First-principles data

r2SCAN predicts that Hf4SiN2 (space group Cmcm) has a cell volume per atom of 15 Å³ per atom.
r2SCAN+U predicts that NiCr3Ru4(BO3)8 (space group R-3) has a shear modulus μ of 108 GPa and a Young's modulus of 276 GPa.
r2SCAN+rVV10 gives Ra2P2S6 (space group P-1) a density of 4.51 g/cm^3, an E_hull (compound itself excluded from the hull) of -63 meV/atom and an E_coh of 4.26 eV/atom.
r2SCAN+rVV10 predicts that silicon dioxide (space group P2/m) has a calculated minimum direct band gap of 5.97 eV. Experimentally, SiO2 (P42/mnm) has an optical gap of 8.75 eV (single crystal, 290 K, optical absorption threshold).